Calculated properties

Task: estimate the GFN1-xTB (tight binding) result for AlB3N4 (P-43m) (uniaxial [110] strain of -1.5%, laterally clamped).
Answer: computed minimum direct band gap 5.360 eV

Q: What does HSE06 hybrid DFT give for wurtzite InSb (P63mc) (remark: doubtful: the gap is so narrow that the bands may be crossed or inverted)?
A: The computed minimum direct band gap is 0.110 eV.
In the lab, InSb (sphalerite, F-43m) shows a band gap of 0.18 eV (at Γ).

Task: estimate the r2SCAN meta-GGA result for KLa2NbO6 (C2/m) ((001) biaxial strain, ε = +1%).
Answer: computed minimum direct band gap 4.239 eV

Q: What does r2SCAN meta-GGA give for barium zirconate (BaZrO3) (I4/mcm) (under +4.5% shear between [110] and [001])?
A: The computed minimum direct band gap is 3.575 eV.
In experiments on unstrained BaZrO3 (cubic perovskite, Pm-3m), the smallest direct gap is 4.89 eV (UV-visible transmittance).

Task: estimate the r2SCAN+D4 result for LiBiS2 (R-3m) ((0001) biaxial strain, ε = -1.5%).
Answer: computed minimum direct band gap 1.843 eV

Task: estimate the DD-RSH-CAM result for MgZrIrTl (F-43m).
Answer: computed minimum direct band gap 1.366 eV

Q: What does SCAN+rVV10 give for sphalerite (zinc sulphide) (uniaxial [001] strain of -3%, laterally clamped)?
A: The computed minimum direct band gap is 2.775 eV.
When unstrained ZnS (β, F-43m) is measured, the band gap is 3.54 eV (300 K).

Task: estimate the HSE06 hybrid DFT result for Cs2BiOF5 (I4mm).
Answer: computed minimum direct band gap 3.652 eV

Task: estimate the r2SCAN+D3(BJ) result for YLiSTe (R-3m).
Answer: computed minimum direct band gap 2.682 eV

Q: What does HSE06 hybrid DFT give for Na3In2GaO6 (P-31m)?
A: The computed minimum direct band gap is 3.868 eV.

Task: estimate the DD-RSH-CAM result for Li2TlPBr6 (R-3).
Answer: computed minimum direct band gap 3.583 eV

Q: What does HSE06 hybrid DFT give for ScGeNO2 (Imma)?
A: The computed minimum direct band gap is 2.511 eV.

Q: What does HSE06 hybrid DFT give for Mg3CdS4 (P-43m)?
A: The computed minimum direct band gap is 3.756 eV.

Q: What does M11 give for NaLi2Sb (R3m)?
A: The computed minimum direct band gap is 4.769 eV.

Task: estimate the HSE06 hybrid DFT result for Zn3S2Te (R3m).
Answer: computed minimum direct band gap 1.324 eV

Task: estimate the DFT (PBEsol) result for BaSrMgMoO6 (F-43m) (at 10 GPa).
Answer: computed minimum direct band gap 2.268 eV